[r²SCAN] ordered NaAlS₁.₅Te₀.₅ (#5): cell volume per atom = 24.9 A^3/atom
[PBEsol+D3(BJ)] Ba2STe (R-3m): cell volume per atom = 35.4 A^3/atom
[MACE-MPA-0 (machine-learned potential)] CdPb₆STe₆ (#160), -1.5% biaxial strain in the (0001) plane: E(ε) − E(0) = 2.800 meV per atom, mean in-plane stress (negative in compression) = -0.906 GPa
[r²SCAN] Al₃BP₄ (#115): theoretical E_gap = 1.25 eV
[GGA-PBEsol] Mo-Rh-Pt compound MoRhPt (#107): C13 = 210.7 GPa, C33 = 451.8 GPa, C44 = 158.8 GPa, Drude plasma energy ħω_p averaged over directions = 6.787 eV, basal-plane Drude plasma energy ħω_p = 7.723 eV, mean ρ_0 × λ over crystal directions = 6.715 10⁻¹⁶ Ω m²
[GGA-PBEsol] zirconium platinum ruthenium silicide (Zr₂PtRuSi₂) (#31): bulk modulus B_0 = 201 GPa
[PET-OMat-S (machine-learned potential)] LaMnNbO6 (P312): cell volume per atom = 13.6 A^3/atom
[HSE12] lithium indium arsenide (LiInAs) (#164): theoretical E_gap = 0.70 eV
[TPSS] GePRu₂Sc (#107): cell volume per atom = 15.8 A^3/atom
[GGA-PBEsol] CuGa2Te4 (P-42m): lowest optical-branch frequency at the BZ center (negative for an imaginary mode) = 55.17 1/cm
[GGA-PBEsol] YAlTe3 (P21/m) (remark: doubtful): orientationally averaged effective hole mass (harmonic average) = 0.483 m_e
[PBEsol+U] Zn2GaPN4 (I-4), +3% biaxial strain in the (001) plane: E(ε) − E(0) = 13.35 meV per atom, mean in-plane stress (negative in compression) = 6.899 GPa
[GGA-PBEsol] lanthanum molybdenum oxide (La₆MoO₁₂) (#148), +0.75% biaxial strain in the (10-10) plane: E(ε) − E(0) = 1.099 meV per atom, mean in-plane stress (negative in compression) = 1.486 GPa
[HSE] Bi₂GeTe₄ (#166), +0.75% uniaxial strain along [1-100]: theoretical E_gap = 1.01 eV [measured: unstrained Bi2GeTe4 (R-3m): band gap 0.18 eV]
[r²SCAN] cadmium cobalt oxide (CdCo₃O₄) (#166) (remark: not the ground state): cell volume per atom = 10.2 A^3/atom
[GGA-PBEsol] ordered TaW₀.₅Mo₁.₅ (#38): polycrystalline longitudinal sound velocity = 5.351 km/s, transverse sound velocity v_t of the polycrystalline aggregate = 2.786 km/s, elastic Debye temperature θ_D = 367.8 K
[r²SCAN] lithium zinc phosphide (#129): mass per unit volume = 3.593 g cm⁻³, mean nearest-neighbour (NN) spacing = 2.485 Å, a-axis lattice constant = 3.897 Å, lattice parameter c = 6.286 Å, average distance from the Li site to its 13 nearest neighbors = 3.000 Å
[r²SCAN] ordered In₀.₅Ga₀.₅P₀.₂₅Sb₀.₇₅ (#8), at 3 GPa (remark: without LO-TO splitting): highest Γ-point phonon frequency = 353 1/cm
[r²SCAN] Ta-Zr-Mn compound TaZr₂Mn (#71): mass per unit volume = 9.572 g cm⁻³, mean nearest-neighbour (NN) spacing = 2.684 Å, a-axis lattice constant = 3.240 Å, unit-cell parameter b = 4.744 Å, lattice parameter c = 9.442 Å, average distance from the Zr site to its 14 nearest neighbors = 3.079 Å
[HSE] ordered Hf₀.₅Zr₀.₂₅Ti₀.₂₅O₂ (#35), +2.4% biaxial strain in the (001) plane, other dimensions held: theoretical direct band gap = 4.226 eV, E(ε) − E(0) = 19.09 meV per atom, mean in-plane stress (negative in compression) = 9.905 GPa
[DFT-LDA] Al₄Ga₂P₃Sb₃ (#115): cell volume per atom = 23.8 A^3/atom
[HSE] BaSrBi2O2S3 (Cm) (remark: without LO-TO splitting): highest Γ-point phonon frequency = 582 1/cm
[PET-OMAD-S (machine-learned potential)] zinc blende cadmium sulphide, -2% uniaxial strain along [001]: average κ_L at room temperature = 16.46 W/mK, κ_L (⊥ c, 300 K) = 16.70 W/mK, c-axis phonon thermal conductivity κ_ph at room temperature = 15.99 W/mK, direction-averaged lattice contribution to the thermal conductivity at room temperature with every element isotopically pure = 17.39 W/mK [measured: unstrained CdS (P63mc): thermal conductivity 16 W/(m K) (300 K); unstrained CdS (greenockite, P63mc): thermal conductivity 14 W/(m K) (in the basal plane), thermal conductivity 16 W/(m K) (along c)]
[SevenNet-0 (machine-learned potential)] calcium arsenide (CaAs₂) (#63) (remark: doubtful: it relaxed to a cell whose proportions differ from the given one's by over 8%; without LO-TO splitting): highest Γ-point phonon frequency = 221 1/cm